DFT results

At the PBE0 level, Na2La2SbCl5 (I4/mmm) shows a calculated smallest direct gap of 1.134 eV. At the AM05 level, VSiC2 (P3m1) shows a density of states within about 0.4 eV of the Fermi level of 0.392 states/eV per atom. Experiment gives unstrained GeS (Pnma) a smallest direct gap of 1.6 eV (single crystal, room-temperature absorption). According to PBEsol0, orthorhombic germanium monosulfide (+1.8% shear strain between [100] and [010]) has a calculated smallest direct gap of 2.397 eV. At the r2SCAN level, Ca2AgAuAs2 (Pmmn) shows a volume of 22 Å³ per atom. According to r2SCAN, Sc5Ru4In (P4/mmm) has a lattice constant a of 3.232 Å, a lattice constant c of 16.79 Å, a density of 7.043 g/cm³ and a mean distance to the nearest neighbour of 2.775 Å. According to HSE06, LiHfRhPb (F-43m) has a Poisson's ratio (Hill average) of 0.295, a longitudinal speed of sound in a polycrystal of 4.225 km/s, a transverse speed of sound in a polycrystal of 2.276 km/s and an elastic Debye temperature of 294.5 K. According to HSE06+BSE, Pb2HgO2Cl2 (C2/m) has a reflectance at 589 nm of 18.82 % and a refractive index at 589 nm of 2.533. At the r2SCAN level, MgCd5S3Te3 (P3m1) shows a calculated band gap of 0.5 eV. When unstrained Ca3NiMnO6 (R-3c) is measured, the ordered moment is 2.2 μB (for Mn, neutron powder diffraction). At the TASK level, Ca3NiMnO6 (R-3c) (-2.4% biaxial strain in the (11-20) plane) (remark: not the ground state) shows a largest spin moment on one atom of 2.945 μB. At the PBEsol+SOC level, Mn2CoSi (F-43m) (on the lattice of Mn2CoZn) (remark: doubtful) shows a density of states within about 0.2 eV of the Fermi level of 0.866 states/eV per atom, a largest spin moment on one atom of 3.053 μB and a largest orbital moment on one atom, in size of 0.046 μB. At the MS-B86bl level, CaIrFeGe2 (I-4m2) (remark: doubtful) shows a formation energy of -0.5 eV per atom. According to WC, BaSrCa2Zn4Si4 (C2/m) (remark: doubtful) has a density of states within about 0.4 eV of the Fermi level of 0.283 states/eV per atom. According to PBEsol+DMFT, VZnGa (P63/mmc) (at 6 GPa) has a largest lasting moment of a d shell in the paramagnet of 1.196 μB, a largest instantaneous moment of a d shell of 2.249 μB and a mass enhancement of the quasiparticles of 2.348. At the PBEsol level, Y2SiCrO8 (I-4) (on the lattice of Y2SiMoO8) shows a mean electron effective mass of 3.02 electron masses. At the PBEsol level, ScInS2 (P6_3/mmc) (-0.5% biaxial strain in the (10-10) plane) shows a calculated band gap of 0.2 eV. According to HSE06, Hf4Pt4AlInSb2 (I-4) has a volume of 21 Å³ per atom.